First-principles data

the sodium lithium tantalum sulfide NaLiTa2S4 (P-3m1, trigonal) was studied in r2SCAN, where its E_form equals -1.41 eV atom⁻¹. Within PBE, DyAuGa (Pnma) is found to have an E_form of -0.82 eV atom⁻¹. Bi2SeSF2 (P4/nmm, tetragonal) was studied in HSE06+D3, where its mean atomic volume equals 17.9 Å3/atom. Within r2SCAN+rVV10, BiCdO2I (Cmcm, orthorhombic) is found to have a density of 7.74 g/cm3, an E_hull (compound itself excluded from the hull) of 29 meV atom⁻¹ and an energy of cohesion of 3.37 eV atom⁻¹. intermetallic Li2PtPb (F-43m, cubic) was studied in r2SCAN, where its density equals 10.27 g/cm3, its E_hull (compound itself excluded from the hull) equals -30 meV atom⁻¹, its energy of cohesion equals 3.43 eV atom⁻¹ and its density of states at the Fermi energy equals 0.33 per eV per atom. Within PBE, sodium borohydride (Cc, monoclinic) is found to have an E_form of -0.32 eV atom⁻¹. Measurements on NaBH4 (cubic, Fm-3m) find a formation enthalpy of -192 kJ/mol, or -0.332 eV/atom. the lithium manganese telluride Li2Mn3Te4 (I-42m, tetragonal) was studied in r2SCAN+rVV10, where its mean atomic volume equals 28.5 Å3/atom. CsRbSc2I6 (P63/mmc) was studied in HSE06, where its computed min. direct gap equals 0.94 eV. the thallium mercury gallium selenide TlHg2GaSe4 (P-421c, tetragonal) was studied in r2SCAN, where its E_form equals -0.47 eV atom⁻¹. Within r2SCAN, the hafnium titanium niobium phosphide HfTi2Nb5P (Cmcm, orthorhombic) (no spin) is found to have an E_form of -0.39 eV atom⁻¹. Within r2SCAN+rVV10, the zinc indium gallium sulfide ZnInGaS4 (R3m, rhombohedral) is found to have a net magnetization of 0.00 μ_B/atom. Heusler Ru2FeSn was studied in r2SCAN, where its maximum atomic magnetic moment μ_max equals 3.35 μ_B, its saturation magnetization equals 0.86 T and its abs(P(E_F)) equals 8 %. In experiments on it, the ordered moment is 3.16 μB (for Fe, 15 K, neutron powder diffraction) and the saturation moment per atom is 0.825 μB (Heusler, 77 K, in a field of 7 kOe). Within r2SCAN, Sr2TaNbO6 (P4/mcc) is found to have a computed VBM–CBM gap of 0.00 eV. ordered Ga0.5Al0.5Sb (P-4m2, tetragonal) was studied in r2SCAN, where its computed min. direct gap equals 0.89 eV. Within PBE, Eu6O5Br4 (P-4m2, tetragonal) is found to have a density of 6.03 g/cm3, an E_hull (compound itself excluded from the hull) of 137 meV atom⁻¹, an energy of cohesion of 4.68 eV atom⁻¹ and a density of states at the Fermi energy of 1.79 per eV per atom. Within HSE06, the mercury nickel fluoride HgNiF6 (R-3, rhombohedral) is found to have a computed min. direct gap of 4.18 eV. Within r2SCAN+rVV10, Ba4SbI5 (Cmmm) is found to have a density of 4.30 g/cm3, an E_hull (compound itself excluded from the hull) of 64 meV atom⁻¹ and an energy of cohesion of 3.76 eV atom⁻¹. Within r2SCAN, bismuth monotelluride (P-3m1, trigonal) is found to have an E_form of -0.23 eV atom⁻¹. Measurements on it find a formation enthalpy of -34 kJ/mol (298 K, EMF of concentration cells). RbPb2Br5 (I4/mcm) was studied in HSEsol, where its computed min. direct gap equals 3.98 eV, its computed band gap in the presence of spin-orbit coupling equals 3.19 eV, its density equals 5.84 g/cm3 and its E_hull (compound itself excluded from the hull) equals -14 meV atom⁻¹. When it is measured, the optical gap is 3.47 eV (polarized optical absorption edge). Within r2SCAN, the calcium lutetium aluminum oxide CaLuAlO4 (C2/m, monoclinic) is found to have a computed min. direct gap of 4.87 eV. BaCd(N3)4 (I-42m) was studied in r2SCAN, where its high-frequency dielectric constant ε_∞ (r2SCAN) equals 2.33. Within r2SCAN, the lithium platinum cadmium germanide Li4PtCdGe2 (R3m, rhombohedral) is found to have a bulk modulus of 68 GPa. Within r2SCAN, intermetallic MgPd3HgIn (P4/nmm, tetragonal) is found to have a discrepancy between the Pd d states below E_F and those of Cu of 0.08 eV. Within r2SCAN, intermetallic LaCo3Ni2 (Cmmm, orthorhombic) is found to have a net magnetization of 0.88 μ_B/atom.